formula, space group, expt., functional, remark, result
Pd2B, Pnnm, -, r²SCAN+SOC, not checked against measurements, electron-phonon coupling constant λ 0.328; transport electron-phonon coupling constant λ_tr (along a) 0.337; transport electron-phonon coupling constant λ_tr (along b) 0.355; transport electron-phonon coupling constant λ_tr (along c) 0.373; logarithmic average phonon energy ω_log 13.9 meV
Ru, -, electron–phonon coupling constant = 0.47 (hcp), DFT-r2SCAN, not checked against measurements, electron-phonon coupling constant λ 0.477; transport electron-phonon coupling constant λ_tr (along a) 0.508; transport electron-phonon coupling constant λ_tr (along c) 0.480; logarithmic average phonon energy ω_log 23.6 meV
SrCu2Si2, I4/mmm, -, DFT-PBEsol, not checked against measurements, electron-phonon coupling constant λ 0.279; transport electron-phonon coupling constant λ_tr (along a) 0.297; transport electron-phonon coupling constant λ_tr (along c) 0.285; logarithmic average phonon energy ω_log 20.1 meV
orthorhombic WB, -, -, DFT-r2SCAN, not checked against measurements, electron-phonon coupling constant λ 0.675; transport electron-phonon coupling constant λ_tr (along a) 0.714; transport electron-phonon coupling constant λ_tr (along b) 0.652; transport electron-phonon coupling constant λ_tr (along c) 0.754; logarithmic average phonon energy ω_log 23.5 meV
beta-LiPb, Pm-3m, -, DFT-PBEsol, not checked against measurements; the phonons aren't converged; the lattice has imaginary phonons at 295 K in one or more functionals, electron-phonon coupling constant λ 0.824; transport electron-phonon coupling constant λ_tr 0.989; logarithmic average phonon energy ω_log 6.02 meV
Li2PtGa, F-43m, -, RPBE, not checked against measurements, electron-phonon coupling constant λ 0.431; transport electron-phonon coupling constant λ_tr 0.439; logarithmic average phonon energy ω_log 12.0 meV
Cu2Sb, P4/nmm, -, r²SCAN+SOC, not checked against measurements, electron-phonon coupling constant λ 0.312; transport electron-phonon coupling constant λ_tr (along a) 0.358; transport electron-phonon coupling constant λ_tr (along c) 0.308; logarithmic average phonon energy ω_log 11.4 meV
hexagonal Laves phase ScOs2, -, "electron–phonon coupling constant = 0.64 (hexagonal Laves C14, MgZn2-type, by McMillan's formula, heat capacity with McMillan inversion)", DFT-PBEsol, not checked against measurements, electron-phonon coupling constant λ 0.844; transport electron-phonon coupling constant λ_tr (along a) 0.821; transport electron-phonon coupling constant λ_tr (along c) 0.833; logarithmic average phonon energy ω_log 13.9 meV
Ru2B3, P6_3/mmc, -, DFT-r2SCAN, not checked against measurements, electron-phonon coupling constant λ 0.131; transport electron-phonon coupling constant λ_tr (along a) 0.124; transport electron-phonon coupling constant λ_tr (along c) 0.173; logarithmic average phonon energy ω_log 36.5 meV
ScCu2Si2, I4/mmm, -, RPBE, not checked against measurements, electron-phonon coupling constant λ 0.172; transport electron-phonon coupling constant λ_tr (along a) 0.190; transport electron-phonon coupling constant λ_tr (along c) 0.173; logarithmic average phonon energy ω_log 21.8 meV
ScGe, Cmcm, -, DFT-r2SCAN, not checked against measurements, electron-phonon coupling constant λ 0.280; transport electron-phonon coupling constant λ_tr (along a) 0.290; transport electron-phonon coupling constant λ_tr (along b) 0.280; transport electron-phonon coupling constant λ_tr (along c) 0.331; logarithmic average phonon energy ω_log 19.6 meV
fluorite-type PtAl2, Fm-3m, -, RPBE, not checked against measurements, electron-phonon coupling constant λ 0.423; transport electron-phonon coupling constant λ_tr 0.403; logarithmic average phonon energy ω_log 15.4 meV